| formula | space group | case | functional | remark | result | experiment |
|---|---|---|---|---|---|---|
| CuAgIrBr6 | R3 | -2.4% (0001) biaxial strain | optPBE-vdW | doubtful: the smearing may have much effect on the result | DOS spin polarization near EF -42.32 %; maximum local spin moment 0.315 μ_B | - |
| wurtzite GaP | - | [1-100], [0001] shear strain component = +4.5% | HSE06 | - | theoretical Eg 2.03 eV | GaP (P63mc): band gap = 2.19 eV (nanostructure, film, 10 K, photoluminescence excitation) |